First-principles data

Al₃Ga₂P₅ in R3m, (112̄0) facet, 5.8 Å thick layer by HSEsol -> calculated smallest direct gap 1.129 eV
BiBaO₃ in R3, neutral vacancy on the barium sublattice (site 2 of 2), 30-atom supercell by hybrid DFT (HSE06) (remark: doubtful: the moment doesn't fit the electron count, so bands are partly filled on this k-mesh) -> calculated widest gap near the Fermi level 1.010 eV, calculated gap between filled and empty levels 0.000 eV, net spin moment of the cell 1 μB, largest spin moment on one atom 0.123 μB
In₄AuPd in P4/mmm, neutral boron at an interstitial site, 24-atom supercell by DFT-LDA -> density of states within about 0.4 eV of the Fermi level 0.331 states/eV per atom
Al₃MgSr in I4̄m2, neutral vacancy on the aluminum sublattice (4-fold site), 45-site supercell, all Δμ = 0 relative to the elemental phases by r2SCAN-L (remark: doubtful: it includes the strain energy of another functional's geometry) -> formation energy 1.97 eV
AlKTe₂ in C2/c by hybrid DFT (HSE06) -> bulk modulus 12 GPa
BaAgBiSe3 in P21/m, (010) surface, 8.5 Å film by WC -> ionization energy 4.76 eV
Pt₃HfSe₅Te₃ in P3m1, antimony on the selenium site (site 4 of 5), on 1 of 15 sublattice sites by MS0 (remark: doubtful: it includes the strain energy of another functional's geometry) -> substitution energy 0.01 eV
RhRuZrHf in F4̄3m, neutral zirconium antisite on the hafnium site, 32-atom supercell by DFT (r2SCAN) -> mean outward shift of the defect site's first shell of neighbours 0.020 Å, largest shift of a host atom 0.032 Å
Co₁₃V₃ in Amm2, neutral vacancy on the cobalt sublattice (site 6 of 7), 32-atom supercell by DFT (r2SCAN) (remark: doubtful) -> density of states within about 0.4 eV of the Fermi level 0.896 states/eV per atom, spin polarisation near the Fermi level -38.22 %, net spin moment of the cell 34.49 μB, largest spin moment on one atom 1.968 μB
GaSi3C3N in Pm by PET-OMAD-S (machine-learned potential) -> volume 10.5 Å³/atom
ZrTeS₄ in C2/m, two-dimensional crystal, 2 monolayers by r2SCAN+D3(BJ) -> hole mass (harmonic mean over directions) 0.268 m_e
Zn₃CaGe₂ in C2/m, (100) facet, 7.2 Å thick layer by DFT-LDA -> work function 4.02 eV
AlHf₄P in P4/mcc, (101) facet, 4.1 Å thick layer by DFT (PBEsol) -> density of states within about 0.2 eV of the Fermi level 1.030 states/eV per atom
SnPb₂CaTe₂S₂ in P2/m by mBEEF -> volume 29.9 Å³/atom
D019 YMg₃ in P6₃/mmc, neutral hydrogen at an interstitial site, 24-atom supercell by OFR2 -> density of states within about 0.4 eV of the Fermi level 0.685 states/eV per atom
Sc4Ir2Si, (0001) film, about 15 Å thick (on the ordered crystal's own axes), with Y for the outermost Sc by DFT (PBEsol) -> mean distance to the nearest neighbour 2.738 Å, height between the outermost atoms 13.30 Å, distance from a replaced site to the nearest atom of the rest of the film 2.904 Å
AgCuHgGeS4 in I-4, Cl substituting for S, 1 in 16 by DFT (PBEsol) -> substitution energy 0.41 eV
AlGa₂In₄P₇ in Cm, neutral vacancy on the gallium sublattice (site 1 of 2), 42-site supercell, all Δμ = 0 relative to the elemental phases by MACE-MPA-0 (machine-learned potential) -> formation energy 2.77 eV
In₄As₃Sb in P4̄m2, tin on the arsenic site (site 2 of 2), on 1 of 12 sublattice sites by DFT (r2SCAN) (remark: doubtful) -> net spin moment of the cell 0.500 μB, largest spin moment on one atom 0.098 μB
SnCl₂ in C2/m, two-dimensional crystal, 2 monolayers by DFT-LDA -> hole mass (harmonic mean over directions) 2.148 m_e
Cu₃Ti in P6₃/mmc by optB86b-vdW -> density of states within about 0.2 eV of the Fermi level 1.016 states/eV per atom
Zr2Sn3S3Se7 in Cm, sheet, 2 layers by r2SCAN+D3(BJ) (remark: doubtful) -> ionization energy 6.24 eV
TaLaGe in P4/nmm, silicon on the germanium site, on 1 of 8 sublattice sites by DFT (PBEsol) -> density of states within about 0.4 eV of the Fermi level 0.728 states/eV per atom
ZnBeS₂, (010)-oriented slab, thickness ≈ 12 Å, indexed as {10-10} in the underlying hexagonal cell, Se substituted for the outermost S by MS-PBEl -> calculated band gap 3.08 eV
ZnNiIrNb in I4̄m2, cobalt on the nickel site, on 1 of 8 sublattice sites by HSE03 (remark: doubtful: the average over energy may be far from the value at the Fermi level itself, and can even change the other way) -> density of states within about 0.4 eV of the Fermi level 0.263 states/eV per atom
NiPd₂Co₂ in R3m by EAM (force field) -> bulk modulus 170 GPa
L12 Rh₃Ta in Pm3̄m by DFT (r2SCAN) -> density of states within about 0.4 eV of the Fermi level 0.574 states/eV per atom
IrNaS₂ in P3̄m1, (112̄0) facet, 9.1 Å thick layer by DFT (PBEsol) -> surface energy 1.24 J/m2
rocksalt CrN by rMS-RPBEl (remark: not the ground state; doubtful) -> volume 9.3 Å³/atom; vs experiment: volume = 8.92 Å³/atom (diffraction)
CeKSiS₄ in P2₁, phosphorus on the sulfur site (site 2 of 4), x_P = 12.5% by DFT (PBEsol) (remark: doubtful) -> calculated widest gap near the Fermi level 0.571 eV; vs experiment: undoped CeKSiS4 (P21): band gap = 2.68 eV (powder, diffuse reflectance)
PdCoZr₄ in P4/mcc by EAM (force field) -> volume 19.7 Å³/atom
NiTiGe₂ in P4/nmm, (101) facet, 10.1 Å thick layer by HISS -> density of states within about 0.2 eV of the Fermi level 0.431 states/eV per atom